First-principles data

According to HSE06, Al9Co2Sr [P6/mmm, hexagonal] has an electronic density of states near the Fermi level (within about 0.4 eV) of 0.129 states/eV per atom.
According to r2SCAN, Cu4Ni [I4/m, tetragonal] has a lattice parameter a of 5.603 angstrom, a cell parameter along the c axis of 3.563 angstrom, a crystal density of 9.289 g/cm^3, a mean nearest-neighbour distance of 2.499 angstrom and a mean separation ⟨d⟩ between nickel and its 12 closest neighbors of 2.507 angstrom.
At the PBEsol level, Cd2Hg2ZnSe5 [R3m] (-1.2% biaxial strain in the (10-10) plane) shows a strain energy per atom of 1.786 meV per atom and a mean biaxial stress (tension positive) of -0.887 GPa.
At the HSE06 level, Nb3Co2Cu [P-3m1] shows an atomic volume of 14.1 Å³ per atom.
According to HSE06, Ca2PSb2 [Immm, orthorhombic] (remark: without LO-TO splitting) has a top zone-centre optical mode of 259 cm^-1.
At the r2SCAN level, Nb3ZrC3 [R3m, rhombohedral] (at a pressure of 4.5 GPa) shows an atomic volume of 12.8 Å³ per atom.
According to LDA, W3Nb [Immm, orthorhombic] (remark: without LO-TO splitting) has a top zone-centre optical mode of 264 cm^-1.
At the rVV10 level, MoCl6 [P-31m, trigonal] (at a pressure of 1.5 GPa) shows a softest optical mode frequency at q = 0 (negative if unstable) of 86.60 cm^-1.
At the HSE06 level, GaMo2C MAX phase (+1% biaxial strain parallel to (0001)) shows a softest optical mode frequency at q = 0 (negative if unstable) of 83.52 cm^-1.
At the HSE12s level, hcp Ag (shear strain of +2.25% between the [0001] and [11-20] directions) shows a calculated energy band gap of 0.00 eV. When unstrained Ag (Fm-3m) is measured, the band gap is 0 eV (a metal, no gap).
According to TASK, AlBN2 [R3m, rhombohedral] (at a pressure of 20 GPa) has a calculated energy band gap of 4.01 eV.
At the r2SCAN level, W2B [I4/mcm, tetragonal] (-1.5% biaxial strain parallel to (110)) shows an atomic volume of 12.0 Å³ per atom. Experiment gives unstrained W2B (I4/mcm) a volume of 12.26 Å³/atom (diffraction).